First-principles data

| Crystal | Space group | System | Method | Remark | Result | expt. |
|---|---|---|---|---|---|---|
| nickel disilicide | Fm-3m | +1% (111) biaxial strain | PW91 | - | density of states within about 0.2 eV of the Fermi level 0.307 states/eV per atom; mean Fermi velocity 6.805 10⁵ m/s | - |
| PbGa2O4 | Cc | (001) plane strained biaxially by +1.5%, remaining dimensions unchanged | GLLB-SC | doubtful | hole mass (harmonic mean over directions) 2.537 m_e | - |
| Cs2FeGaS4 | C2 | -1.5% (001) biaxial strain | WC | - | largest spin moment on one atom 3.512 μB | - |
| SnGeTe2 | R-3m | +1% (11-20) biaxial strain | DFT-PBEsol | - | volume 28.7 Å³ per atom | - |
| Tl3B2Ta2NbO12 | Amm2 | - | SevenNet-l3i5 (machine-learned potential) | - | formation energy -2.26 eV per atom | - |
| manganese diselenide | Pa-3 | - | DFT-PBEsol | - | volume 16.2 Å³ per atom | - |
| Li8VO6 | R-3 | - | DFT (LDA) | doubtful | density of states within about 0.4 eV of the Fermi level 0.241 states/eV per atom; spin polarisation near the Fermi level 99.08 % | - |
| TiMoC2 | R-3m | +1.2% uniaxial strain along [0001] | DFT-PBE | - | density of states within about 0.2 eV of the Fermi level 0.336 states/eV per atom; mean Fermi velocity 5.135 10⁵ m/s; energy relative to the unstrained cell 1.990 meV/atom; uniaxial stress, positive in tension 5.452 GPa | - |
| BeCd2HgSe4 | Pmm2 | - | DFT (LDA) | - | mean electron effective mass 0.07 electron masses | - |
| BiAsSeTe2 | R3m | - | PBE+D3(BJ) | - | density 7.231 g/cm³; mean distance to the nearest neighbour 2.920 Å; lattice constant a 4.124 Å; lattice constant c 28.91 Å; mean distance from the As site to its 6 nearest neighbours 2.853 Å | - |
| alpha-bismuth selenide | - | +2% (0001) biaxial strain | optB88-vdW | - | calculated band gap 0.16 eV | unstrained Bi2Se3 (trigonal layered, R-3m): band gap 0.2 eV (optical measurement) |
| sodium indate | R-3m | at 20 gigapascals | DFT-PBE | - | volume 11.1 Å³ per atom | - |
| VMo4 | Fmmm | -1.5% [100] uniaxial strain | vdW-DF-cx | - | density of states within about 0.2 eV of the Fermi level 0.564 states/eV per atom | - |
| lithium thioindate | I-42d | cell parameters taken from LiInSe2 | PBE+D3(BJ) | - | calculated smallest direct gap 1.929 eV | unstrained LiInS2 (orthorhombic, Pna21): band gap 3.57 eV (direct) |
| Ga2SeS | P-3m1 | - | MACE-MPA-0+D3(BJ) (machine-learned potential) | - | lowest optical phonon at the zone centre (negative if imaginary) 25.45 cm⁻¹ | - |
| Zr2SiGe | Pmmm | - | DFT-PBE | - | volume 18.8 Å³ per atom | - |